DFT results

Co2Pt2SnSb (space group R3m) | PET-OMat-S (machine-learned potential) | B_0: 118 GPa
AlSbSeTe2 (space group R3m, rhombohedral) | DFT (LDA) | B_0: 39 GPa
HfRuB (space group P-62m, hexagonal) | MACE-MPA-0 (machine-learned potential) | B_0: 216 GPa
Cd3ZnS4 (space group P-43m) | DFT-PBEsol | B_0: 65 GPa
Mo3ReS8 (space group P-6m2, hexagonal) | GFN1-xTB (tight binding) (remark: doubtful: it relaxed to a cell whose proportions differ from the given one's by over 8%) | B_0: 53 GPa
fcc chromium dihydride | DFT-PBE (remark: not the ground state) | B_0: 158 GPa
Al3SbAs2 (space group I-4m2, tetragonal) | PET-OMat-S (machine-learned potential) | B_0: 60 GPa
WMoO4 (space group Cmmm, orthorhombic) | MACE-MPA-0 (machine-learned potential) (remark: doubtful: it relaxed to a cell whose proportions differ from the given one's by over 8%) | B_0: 205 GPa
CoCuIn3 (space group P3m1, trigonal) | MACE-MPA-0 (machine-learned potential) | B_0: 87 GPa
Ba2SnZrO6 (space group P4/mmm) | DFT-PBEsol | B_0: 158 GPa
TiAlC2 (space group P4/mmm, tetragonal) | PET-OMAD-S (machine-learned potential) | B_0: 255 GPa
Co4HfZrSi4 (space group Cmmm) | PET-OMat-S (machine-learned potential) | B_0: 180 GPa
antifluorite Mg2Ge (space group Fm-3m) | DFT-PBEsol | B_0: 53 GPa; vs measured: bulk modulus = 54.6 GPa (single crystal, from measured single-crystal elastic constants)
CuPt-ordered InGaSb2 (space group R3m, rhombohedral) | DFT (LDA) | B_0: 50 GPa
CdHgNi4O8 (space group I-4m2, tetragonal) | PET-OMat-S (machine-learned potential) | B_0: 121 GPa
WNbGe2Si2 (space group Amm2, orthorhombic) | PET-OMAD-S (machine-learned potential) | B_0: 175 GPa